Simulation summary

SnSe$_{2}$ (I$\bar{4}$2d, no. 122) by HSE06 => a-axis length 6.241 angstrom, c 10.33 angstrom, density 4.566 g/cm^3, average nearest-neighbor distance 2.541 angstrom, minimum first-shell coordination distance d$_{min}$ of Se 2.541 angstrom, d$_{max}$ from Se to its first coordination shell 2.541 angstrom [expt.: SnSe2 (trigonal, P-3m1): density = 6.01 g/cm³]
Ga$_{2}$SeS (R3m, no. 160), biaxial ε$_{∥}$ = -1%, (0001) plane by r2SCAN+D3(BJ) => a-axis length 3.629 angstrom, c 23.77 angstrom, density 4.603 g/cm^3, average nearest-neighbor distance 2.382 angstrom, minimum first-shell coordination distance d$_{min}$ of Se 2.420 angstrom, d$_{max}$ from Se to its first coordination shell 2.420 angstrom
bct Si (I4/mmm, no. 139), at 4 GPa by HSE06 => a-axis length 6.546 angstrom, c 3.794 angstrom, density 2.295 g/cm^3, average nearest-neighbor distance 2.308 angstrom, minimum first-shell coordination distance d$_{min}$ of Si 2.308 angstrom, d$_{max}$ from Si to its first coordination shell 2.344 angstrom [expt.: Si (phase not stated) at ambient pressure: density = 2.33 g/cm³ (p+ diffused layer)]
Co2ZrSi2 (Fmmm) by r2SCAN => a-axis length 5.259 angstrom, b lattice parameter 5.260 angstrom, c 9.602 angstrom, density 6.633 g/cm^3, average nearest-neighbor distance 2.356 angstrom, average distance from Zr to its 16 nearest neighbors 2.959 angstrom
Al$_{2}$B$_{3}$N$_{5}$ (R3m, no. 160), at 20 GPa by r2SCAN => a-axis length 2.726 angstrom, c 33.64 angstrom, density 3.600 g/cm^3, average nearest-neighbor distance 1.594 angstrom, minimum first-shell coordination distance d$_{min}$ of N 1.498 angstrom, d$_{max}$ from N to its first coordination shell 1.836 angstrom
TaCu (Pmmn, no. 59) by r2SCAN => a-axis length 2.952 angstrom, b lattice parameter 3.548 angstrom, c 5.729 angstrom, density 13.53 g/cm^3, average nearest-neighbor distance 2.639 angstrom
Rh$_{2}$Ni$_{3}$ (Immm, no. 71) by r2SCAN => a-axis length 2.607 angstrom, b lattice parameter 3.604 angstrom, c 12.87 angstrom, density 10.49 g/cm^3, average nearest-neighbor distance 2.537 angstrom, minimum first-shell coordination distance d$_{min}$ of Ni 2.526 angstrom
LiNbIrIn (F$\bar{4}$3m, no. 216) by r2SCAN => a-axis length 6.332 angstrom, density 10.64 g/cm^3, average nearest-neighbor distance 2.742 angstrom
Pb5SSe3Te (R3m) by PBEsol => a-axis length 4.334 angstrom, c 53.05 angstrom, density 8.271 g/cm^3, average nearest-neighbor distance 3.040 angstrom
Cs2NaInH6 (Fm-3m), at 1.5 GPa by r2SCAN => a-axis length 8.690 angstrom, density 4.146 g/cm^3, average nearest-neighbor distance 2.227 angstrom, minimum first-shell coordination distance d$_{min}$ of In 1.960 angstrom, d$_{max}$ from In to its first coordination shell 1.960 angstrom, ΔV/V -5.458 %
beta-Mg$_{2}$Si by HSE06 => a-axis length 6.338 angstrom, density 2.001 g/cm^3, average nearest-neighbor distance 2.744 angstrom, minimum first-shell coordination distance d$_{min}$ of Si 2.744 angstrom, d$_{max}$ from Si to its first coordination shell 2.744 angstrom [expt.: a = 6.39 Å (β, cubic, precipitate phase in Al-Mg-Si alloys), density = 2 g/cm³ (293 K, approximate value)]
Rb$_{2}$ThAu$_{2}$Te$_{4}$ (C2/m, no. 12) by r2SCAN => a-axis length 18.60 angstrom, b lattice parameter 4.614 angstrom, c 8.420 angstrom, density 6.583 g/cm^3, average nearest-neighbor distance 2.987 angstrom, cell angle beta (conventional cell) 114.1 °
InB$_{3}$N$_{4}$ (P$\bar{4}$3m, no. 215), at 3 GPa by r2SCAN => a-axis length 3.998 angstrom, density 5.283 g/cm^3, average nearest-neighbor distance 1.705 angstrom, minimum first-shell coordination distance d$_{min}$ of N 1.668 angstrom, d$_{max}$ from N to its first coordination shell 1.668 angstrom, ΔV/V -1.045 %
LuIrSi$_{3}$ (I4mm, no. 107) by PBEsol => a-axis length 4.110 angstrom, c 9.727 angstrom, density 9.122 g/cm^3, average nearest-neighbor distance 2.459 angstrom
Au$_{2}$SnS$_{2}$Se (Cmc2$_{1}$, no. 36) by r2SCAN (remark: doubtful: two programs disagree under PBEsol) => a-axis length 12.14 angstrom
In$_{2}$Si$_{2}$O$_{7}$ (C2/m, no. 12) by r2SCAN => a-axis length 6.657 angstrom, b lattice parameter 8.647 angstrom, c 4.716 angstrom, density 4.991 g/cm^3, average nearest-neighbor distance 1.717 angstrom, cell angle beta (conventional cell) 102.8 ° [expt.: a = 6.626, b = 8.604, c = 4.707 Å (single crystal, 300 K, single-crystal X-ray diffraction, on the paper's own axes), density = 5112 kg/m³]
half-Heusler ZrPtSn by r2SCAN => a-axis length 6.380 angstrom, density 10.36 g/cm^3, average nearest-neighbor distance 2.763 angstrom
2H-MoTe$_{2}$, biaxial ε$_{∥}$ = -1%, (0001) plane by r2SCAN+rVV10 => a-axis length 3.511 angstrom, c 14.28 angstrom, density 7.651 g/cm^3, average nearest-neighbor distance 2.717 angstrom, minimum first-shell coordination distance d$_{min}$ of Mo 2.717 angstrom, d$_{max}$ from Mo to its first coordination shell 2.717 angstrom [expt.: unstrained MoTe2 (hexagonal, P63/mmc): density = 7.7 g/cm³ (298 K); unstrained MoTe2 (P63/mmc): a = 3.518, c = 13.974 Å (diffraction)]
TaTiNi$_{2}$Ge$_{4}$ (P4mm, no. 99), at 10 GPa by r2SCAN => a-axis length 3.602 angstrom, c 8.503 angstrom, density 9.586 g/cm^3, average nearest-neighbor distance 2.471 angstrom, mean distance between the tantalum site and the 12 closest atoms 2.761 angstrom
RuNiAgAl2 (I4mm), +2.25% biaxial strain in the (001) plane by r2SCAN => a-axis length 3.052 angstrom, c 14.89 angstrom, density 7.699 g/cm^3, average nearest-neighbor distance 2.563 angstrom, minimum first-shell coordination distance d$_{min}$ of Ru 2.537 angstrom, d$_{max}$ from Ru to its first coordination shell 3.052 angstrom
anti-ThCr2Si2-type La$_{2}$BiO$_{2}$ by r2SCAN => a-axis length 4.078 angstrom, c 14.25 angstrom, density 7.273 g/cm^3, average nearest-neighbor distance 2.642 angstrom, minimum first-shell coordination distance d$_{min}$ of La 2.373 angstrom, d$_{max}$ from La to its first coordination shell 2.373 angstrom [expt.: a = 4.084 Å (powder)]
Cs$_{2}$RuBr$_{6}$ (Fm$\bar{3}$m, no. 225) by r2SCAN => a-axis length 10.75 angstrom, density 4.524 g/cm^3, average nearest-neighbor distance 2.791 angstrom, mean nearest-neighbor distance d$_{NN}$(Br) 2.501 angstrom
delafossite AgAlO$_{2}$ (R$\bar{3}$m, no. 166) by HSE06 => a-axis length 2.888 angstrom, c 18.33 angstrom, density 6.279 g/cm^3, average nearest-neighbor distance 1.966 angstrom [expt.: a = 2.89, c = 18.27 Å (3-layer polytype, powder)]
GaIn$_{4}$As$_{3}$P$_{2}$ (R3m, no. 160) by r2SCAN => a-axis length 4.199 angstrom, c 51.61 angstrom, density 5.157 g/cm^3, average nearest-neighbor distance 2.547 angstrom, minimum first-shell coordination distance d$_{min}$ of Ga 2.451 angstrom, d$_{max}$ from Ga to its first coordination shell 2.517 angstrom